First-principles data

Experimentally, CdP2 (P43212) has a band gap of 2.02 eV (single crystal, 293 K). When CdP2 (cadmium diphosphide) (Pna21, #33) is calculated with DFT-PBEsol, the computed bandgap energy is 1.35 eV.
When ordered PbS0.5Se0.5 (Pmn21, #31) is calculated with DFT-PBEsol, the average volume per atom is 27.1 Å³ per atom.
We ran DFT-r2SCAN on MgZn5Se6 (R32, #155) and found that its strong optical absorption onset E_onset at 10 μm⁻¹ is 2.922 eV, its 589 nm reflectivity is 22.66 %, its real refractive index (589 nm) is 2.813, its Im(ñ) at 589 nm is 0.095, its real refractive index (193 nm) is 1.882 and its Im(ñ) at 193 nm is 1.825.
When Sc4SnSe3 (Cmmm, #65) ((010) plane strained biaxially by -2.25%) is calculated with DFT-r2SCAN (remark: doubtful), the strain energy E_s is 14.97 meV/atom.
When Rh5Pt (P-62m, #189) is calculated with PET-OMat-S (machine-learned potential), the c44 is 47.32 GPa, the Voigt-Reuss-Hill Poisson ratio ν_VRH is 0.359, the speed of sound (longitudinal, polycrystalline) is 5.109 km/s, the transverse acoustic velocity v_T in polycrystalline form is 2.397 km/s and the Debye temperature from elastic wave velocities is 330.5 K.
When Mg2Hg2SSe3 (R3m, #160) is calculated with DFT-PBEsol (remark: without LO-TO splitting), the highest Γ-point phonon frequency is 349 1/cm.
When TlAlPAs (Cm, #8) is calculated with DFT-HSE06, the computed bandgap energy is 0.90 eV.
Experimentally, BeSe (F-43m) has a band gap of 4.2 eV. When BeSe (P-3m1) is calculated with B1WC, the computed bandgap energy is 3.79 eV.
When Ba2ScNbO6 (Amm2, #38) ((010) plane strained biaxially by -1.5%) is calculated with DFT-HSE06, the computed lowest direct band-gap energy E_dir is 2.572 eV.
When La2Co3RuGe4 (P-4m2) is calculated with DFT-r2SCAN, the transverse acoustic velocity v_T in polycrystalline form is 2.855 km/s and the Debye temperature from elastic wave velocities is 363.1 K.
We ran LAK on AuBiF6 (Fm-3m) and found that its computed bandgap energy is 0.00 eV.
We ran DFT-r2SCAN on SrSiF6 (strontium silicofluoride) (R-3, #148) and found that its average volume per atom is 13.5 Å³ per atom.
We ran DFT-r2SCAN on AgCu2I4 (P-42m) (+2% biaxial strain in the (110) plane, other dimensions held) and found that its electronic DOS in a window of about ±0.2 eV centered on the Fermi energy is 0.824 states/eV per atom, its strain energy E_s is 4.586 meV/atom and its average of the two in-plane principal stresses (tension taken as positive) is 1.047 GPa.
In experiments on unstrained GeO2 (P42/mnm), the volume is 9.22 Å³/atom (diffraction). When α-PbO2-type GeO2 (Pbcn) (-3% biaxial strain in the (010) plane) is calculated with rigid-ion Morse (force field), the average volume per atom is 9.0 Å³ per atom.
We ran DFT-r2SCAN on Fe3B2 (P4/mbm, #127) and found that its computed bandgap energy is 0.00 eV.
When Al2Zr2TeSe (P4mm) (-1% biaxial strain in the (110) plane) is calculated with DFT-r2SCAN, the 589 nm reflectivity is 58.05 %, the real refractive index (589 nm) is 2.622, the Im(ñ) at 589 nm is 3.447, the real refractive index (193 nm) is 1.568 and the Im(ñ) at 193 nm is 2.387.